Simulation summary

Q: What does DFT (PBEsol) give for orthorhombic ordered LiCl0.5Br0.5 (#38)?
A: The volume is 19.5 Å³ per atom.

Task: estimate the DFT-LDA result for tetragonal ordered PbSe0.5Te0.5 (#99).
Answer: volume 30.1 Å³ per atom

Task: estimate the rigid-ion Morse (force field) result for triclinic ordered Mg0.5Zn0.5O (#1) (Cm order with 58% unlike pairs).
Answer: volume 11.8 Å³ per atom

Q: What does DFT (PBE) give for tetragonal Na2 O1 Sb2 Ti2 (#139) (+2.4% biaxial strain in the (110) plane)?
A: The volume is 21.4 Å³ per atom.
In experiments on unstrained Na2 O1 Sb2 Ti2 (I4/mmm), the volume is 20.40 Å³/atom (diffraction).

Q: What does DFT (PBEsol) give for rhombohedral ordered Sn0.25Si0.25Ge0.5 (#160)?
A: The volume is 24.8 Å³ per atom.

Task: estimate the DFT (PBE) result for orthorhombic diniobium pentoxide (#25).
Answer: volume 12.7 Å³ per atom
In the lab, Nb2O5 (C2/c) shows a volume of 11.91 Å³/atom (diffraction).

Task: estimate the revPBE result for rutile (titanium(IV) oxide) (+1% biaxial strain in the (001) plane).
Answer: volume 11.0 Å³ per atom
As measured, unstrained TiO2 (P42/mnm) has a volume of 10.41 Å³/atom (diffraction).

Task: estimate the DFT-LDA result for VMo3Te2S6 (Pm) (-0.8% uniaxial strain along [100]).
Answer: volume 18.7 Å³ per atom

Task: estimate the DFT-LDA result for α-magnesium dihydride (#136).
Answer: volume 9.7 Å³ per atom
In the lab, it shows a volume of 10.27 Å³/atom (diffraction).

Task: estimate the PET-OMAD-S (machine-learned potential) result for tetragonal Hf2 O8 Si1 Ti1 (#119).
Answer: volume 11.3 Å³ per atom

Q: What does DFT-LDA give for orthorhombic B2 Fe1 Pd1 (#38)?
A: The volume is 8.8 Å³ per atom.

Task: estimate the EAM (force field) result for hexagonal Al1 Cu1 Pd2 (#187) (at 4 GPa) (remark: doubtful: it relaxed to a cell whose proportions differ from the given one's by over 8%).
Answer: volume 14.2 Å³ per atom